DFT results

YScGaN3 in P3m1 / PBEsol0 / calculated VBM–CBM gap: 2.54 eV
TaWCo6 in P-6m2, +2% biaxial strain in the (10-10) plane / EAM (force field) / atomic volume: 12.3 Å³ per atom
rock-salt GaN in Fm-3m, -4.5% biaxial strain in the (001) plane / LDA / strain energy per atom: 57.19 meV/atom / average in-plane stress (σ_xx + σ_yy)/2 (tensile > 0): -24.33 GPa
Si2GeO6 in C222, (010) biaxial strain, ε = +2% / r²SCAN / calculated lowest direct band-gap energy E_dir: 5.296 eV
Sn2CGe in P-4m2 / r²SCAN / DOS at the Fermi level: 0.093 states/eV per atom
Fe3Co3Pd2Ni4 in Cm / EAM (force field) / G_VRH: 51.23 GPa / E_VRH: 138.3 GPa / Poisson's ratio ν_H in the Hill approximation: 0.350 / v_L (polycrystal): 4.903 km s⁻¹ / speed of sound (shear waves, polycrystal): 2.357 km s⁻¹ / Debye temperature Θ_D from the average sound velocity: 345.7 K
Sn2SeTe, two-dimensional crystal / r2SCAN+rVV10 / ionization energy: 4.09 eV
Si4C3Ge in Amm2, [010] axis strained uniaxially by +0.8% / r²SCAN / atomic volume: 12.7 Å³ per atom
lithium zinc fluoride (LiZnF3) in Cmcm / GGA-PBE / lattice constant a: 2.969 angstrom / b-axis lattice constant: 9.677 angstrom / unit cell dimension c: 7.504 angstrom / D_calc: 3.984 g/cc / average nearest-neighbor distance: 2.016 angstrom / minimum distance from F to its nearest neighbors: 1.976 angstrom
CsO3Cl in Pmn21, (100) biaxial strain, ε = +1.5% / LDA (remark: doubtful) / directional harmonic mean hole mass ⟨1/m_h*⟩⁻¹: 2.721 mₑ
WReO6 in P4/mmm, -2.4% biaxial strain in the (001) plane / r²SCAN / calculated VBM–CBM gap: 0.00 eV
HfSnS4 in P3m1 / r2SCAN+D3(BJ) / D_calc: 5.182 g/cc / average nearest-neighbor distance: 2.551 angstrom / lattice constant a: 3.639 angstrom / unit cell dimension c: 11.89 angstrom / average of the 6 shortest interatomic distances from the Hf site: 2.538 angstrom
WTaS3Te in P3m1 / PBE+D3(BJ) / D_calc: 8.517 g/cc / average nearest-neighbor distance: 2.502 angstrom / lattice constant a: 3.223 angstrom / unit cell dimension c: 12.75 angstrom / average of the 6 shortest interatomic distances from the Ta site: 2.655 angstrom
KSn4P3O12 in R3c, (0001) biaxial strain, ε = +2.4% / GGA-PBE (remark: doubtful: the cells may differ in a second way, such as a distortion that only some of them made, so their differences needn't come from the stated change) / unit cell dimension c: 24.80 angstrom / D_calc: 3.468 g/cc / average nearest-neighbor distance: 1.743 angstrom / minimum distance from O to its nearest neighbors: 1.556 angstrom / longest O–neighbour distance in the first coordination sphere: 1.558 angstrom / ε_zz (z normal to the (0001) plane): -1.601 % [measured: unstrained KSn4P3O12 (R3c): a = 9.712, c = 24.363 Å (X-ray diffraction), density = 3.999 g/cm³ (X-ray density, X-ray diffraction)]
FeCo3 in Pmmm / EAM (force field) / atomic volume: 11.2 Å³ per atom
copper cadmium lead oxide (Cu2CdPbO4) in P4mm / LDA+U / density of states N(E) averaged over approximately E_F ± 0.2 eV: 0.295 states/eV per atom
MnP-type ZrTe, +1% [100] uniaxial strain, lateral dimensions fixed / GGA-PBEsol / density of states N(E) averaged over approximately E_F ± 0.2 eV: 0.406 states/eV per atom
Ru9Rh intermetallic in P-6m2, (0001) biaxial strain, ε = +2.4% / r²SCAN / ε_zz (z normal to the (0001) plane): -1.347 %
K6MnSe4 in P63mc, spins alternating (0001) planes / GGA-PBE (remark: doubtful: it includes the strain energy of another functional's geometry) / energy difference ΔE with respect to the ferromagnetically initialised state: -1.99 meV per Mn atom
hafnium zirconium titanium silicide (Hf2ZrTiSi4) in Pm, shear strain of +1.5% between the [010] and [001] directions / GGA-PBE / density of states N(E) averaged over approximately E_F ± 0.2 eV: 0.254 states/eV per atom
lead cadmium zirconium telluride (PbCdZrTe4) in R3m / LAK / density of states N(E) averaged over approximately E_F ± 0.2 eV: 0.319 states/eV per atom
Fe3Sb4O6F6 in I-43m / PBE+U / atomic volume: 15.7 Å³ per atom
RhCo3Ni4Al8 intermetallic in P4/mmm, [001] axis strained uniaxially by +1.2% / LDA / mean lateral strain ε_lat: -0.502 %
YLuSi2O7 in C2/m, under biaxial strain of -1.5% in the (100) plane, other dimensions fixed / r²SCAN / calculated lowest direct band-gap energy E_dir: 5.486 eV
iron nickel oxide (FeNi2O4) in Fd-3m, (001) biaxial strain, ε = -0.8% / GGA-PBEsol (remark: doubtful) / density of states N(E) averaged over approximately E_F ± 0.4 eV: 0.811 states/eV per atom
Ti2V2Mn2FeCo in P4mm, [001] axis strained uniaxially by -1% / GGA-PBEsol / density of states N(E) averaged over approximately E_F ± 0.2 eV: 0.638 states/eV per atom / spin polarization P close to the Fermi level: 25.51 % / highest spin moment of any atom: 0.517 μB / strain energy per atom: 1.318 meV/atom / stress along the uniaxial loading direction (positive for tension): -3.385 GPa
TaMo2Cu2Al6 intermetallic in Cm, under biaxial strain of +1.6% in the (001) plane, other dimensions fixed / PET-OMat-S (machine-learned potential) / strain energy per atom: 6.869 meV/atom / average in-plane stress (σ_xx + σ_yy)/2 (tensile > 0): 4.426 GPa
zinc-blende SiGe in F-43m / GGA-PBE / atomic volume: 22.1 Å³ per atom
lithium tantalum niobium oxide (Li2TaNbO6) in R3, (0001) biaxial strain, ε = -0.75% / AM05 / calculated lowest direct band-gap energy E_dir: 4.098 eV
Al2Sc4InGaN8 in Cmmm / HSE / calculated VBM–CBM gap: 2.01 eV
Sn5S4Se in Immm, +1% biaxial strain in the (001) plane / GGA-PBE / lattice constant a: 4.205 angstrom / b-axis lattice constant: 5.957 angstrom / unit cell dimension c: 20.67 angstrom / D_calc: 5.137 g/cc / average nearest-neighbor distance: 2.930 angstrom / minimum distance from Se to its nearest neighbors: 2.979 angstrom
K2Hg3Ge2S8 in C2, [100] axis strained uniaxially by +1.5% / GGA-PBEsol / calculated VBM–CBM gap: 1.43 eV [measured: unstrained K2Hg3Ge2S8 (C2): band gap = 2.7 eV]